First-principles data

formula	symmetry	case	theory	cell volume per atom [Å3/atom]	measured
AlGaNP	P3m1, no. 156	-	PBE	15.9	-
pyrochlore iridate Ir2Nd2O7	-	+1.5% biaxial strain in the (001) plane	PBE	13.0	-
Ti2HfBa3O9	Amm2, no. 38	+2.4% uniaxial strain along [001]	r2SCAN	13.8	-
CrRuCN	P6_3mc, no. 186	-	r2SCAN	9.2	-
ScY	P-6m2, no. 187	-1.2% biaxial strain in the (0001) plane	PET-MAD-S 1.6 (machine-learned potential)	28.8	-
SnSiGe2	I-42d	+1% uniaxial strain along [001]	PBE	25.7	-
CdPb2CuO4	Pmm2	at 6 GPa	PBE+D3(BJ)	14.2	-
B2 ZnAu	-	at 5 GPa	r2SCAN	15.2	ZnAu (Pm-3m) at ambient pressure: volume 15.48 Å³/atom (diffraction)
Nb2C	Pnma	+2.25% biaxial strain in the (001) plane	PBEsol	14.1	-
ordered Ge0.1Si0.9	R3m, no. 160	-1.5% biaxial strain in the (0001) plane	GFN1-xTB (tight binding)	21.7	-
ordered AlAs0.875Sb0.125	Pm, no. 6	+2.4% uniaxial strain along [010]	MACE-MPA-0 (machine-learned potential)	24.3	-
AlInPSb	P-4m2, no. 115	-3% uniaxial strain along [100]	WC	27.1	-